Q: What does hybrid DFT (HSE06) give for hexagonal PtPd(11-20) surface (#187) (12.2 Å thick layer)?
A: The calculated energy gap is 0.0 eV.

Task: estimate the HISS result for monoclinic BaPt2GeBi(100) surface (#11) (4.8 Å thick layer).
Answer: calculated energy gap 0.0 eV

Q: What does hybrid DFT (HSE06) give for tetragonal Sc3Rh2Pt (#123)?
A: The calculated energy gap is 0.0 eV.

Q: What does DFT (r2SCAN) give for tetragonal Cd2SeTe (#122)?
A: The calculated energy gap is 1.0 eV.

Q: What does r2SCAN+rVV10 give for a two-dimensional crystal of monoclinic Hf2ZrSn2S10 (#8) (2 layers thick)?
A: The calculated energy gap is 1.1 eV.

Task: estimate the hybrid DFT (HSE06) result for a (110) film of Ag3CuAl2 (about 9 Å thick (on the ordered crystal's own axes), with Ir for the outermost Ag).
Answer: calculated energy gap 0.0 eV

Q: What does MS0 give for a (110) film of ScPtAgIn (about 12 Å thick, with Au for the outermost Ag)?
A: The calculated energy gap is 0.0 eV.

Task: estimate the DFT (LDA) result for cubic W3Cr(110) surface (#225) (8.7 Å thick layer).
Answer: calculated energy gap 0.0 eV

Q: What does HISS+SOC give for monoclinic IrBiSb (#14)?
A: The calculated energy gap is 0.5 eV.

Q: What does hybrid DFT (HSE06) give for the (11-20) surface of SrMgAg2In2 (P-3m1) (9.4 Å film)?
A: The calculated energy gap is 0.0 eV.

Task: estimate the hybrid DFT (HSE06) result for monoclinic Sn4BiAsP (#11).
Answer: calculated energy gap 0.0 eV

Task: estimate the hybrid DFT (HSE06) result for B3InSb3As (Pmm2).
Answer: calculated energy gap 0.0 eV

Q: What does HISS give for monoclinic AgCuGeSe3(010) surface (#9) (6.0 Å thick layer)?
A: The calculated energy gap is 0.5 eV.

Q: What does hybrid DFT (HSE06) give for a (001) surface slab of RhAsTe (~12 Å thick)?
A: The calculated energy gap is 0.6 eV.

Q: What does hybrid DFT (HSE06) give for monoclinic Ba2GaSnAs(010) surface (#11) (4.6 Å thick layer)?
A: The calculated energy gap is 1.4 eV.

Task: estimate the N12-SX result for CdNiF4 (Cmmm).
Answer: calculated energy gap 4.7 eV

Task: estimate the DFT (PBEsol) result for a (110) surface slab of Hf2Au3Cu (about 7 Å thick, with mercury in place of the outermost gold).
Answer: calculated energy gap 0.0 eV

Q: What does hybrid DFT (HSE06) give for orthorhombic BeZnTe2(010) surface (#33) (8.2 Å thick layer)?
A: The calculated energy gap is 3.1 eV.

Task: estimate the HSEsol+SOC result for hexagonal TaW2MoN4(11-20) surface (#187) (5.7 Å thick layer).
Answer: calculated energy gap 0.0 eV

Q: What does v2-sregTM give for tetragonal MgMnPd6(100) surface (#107) (9.7 Å thick layer)?
A: The calculated energy gap is 0.0 eV.

Q: What does HISS give for the (001) surface of Zr2ZnN (Cmcm) (6.6 Å film)?
A: The calculated energy gap is 0.0 eV.

Task: estimate the hybrid DFT (HSE06) result for a (001) surface slab of Fe4Co3 (slab thickness ca. 10 Å, Miller indices {100} in the underlying cubic lattice, Mn substitution at the outermost Fe positions).
Answer: calculated energy gap 0.0 eV

Task: estimate the DFT (PBEsol) result for tetragonal NiCu3(100) surface (#139) (5.3 Å thick layer).
Answer: calculated energy gap 0.0 eV
Measurements on bulk Cu0.75Ni0.25 (alloy, Fm-3m) find a band gap of 0 eV (metallic, no gap).

Q: What does hybrid DFT (HSE06) give for monoclinic Sc3Te4(001) surface (#12) (12.6 Å thick layer)?
A: The calculated energy gap is 0.0 eV.

Q: What does hybrid DFT (HSE06) give for tetragonal VPtGa(110) surface (#107) (7.8 Å thick layer)?
A: The calculated energy gap is 0.0 eV.

Task: estimate the rev-vdW-DF2 result for rhombohedral zinc metastannate (#160).
Answer: calculated energy gap 0.0 eV
Measurements on ZnSnO3 (R-3) find a band gap of 3.7 eV (powder, optical absorption).

Task: estimate the HSEsol result for HfTe (P-6m2).
Answer: calculated energy gap 0.0 eV

Q: What does DFT (PBEsol) give for anti-B-sesquioxide-type magnesium nitride(100) surface (15.3 Å thick layer)?
A: The calculated energy gap is 0.7 eV.
In experiments on bulk Mg3N2 (Ia-3), the band gap is 2.8 eV.

Q: What does hybrid DFT (HSE06) give for Zn2Cd3SeTe4 (P1)?
A: The calculated energy gap is 1.7 eV.

Q: What does DFT (PBEsol) give for tetragonal TiPtPdAu(100) surface (#119) (5.9 Å thick layer)?
A: The calculated energy gap is 0.0 eV.

Q: What does HISS give for orthorhombic TaWN2(110) surface (#36) (4.1 Å thick layer)?
A: The calculated energy gap is 0.0 eV.

Q: What does hybrid DFT (HSE06) give for orthorhombic NaLi3S4 (#21)?
A: The calculated energy gap is 2.6 eV.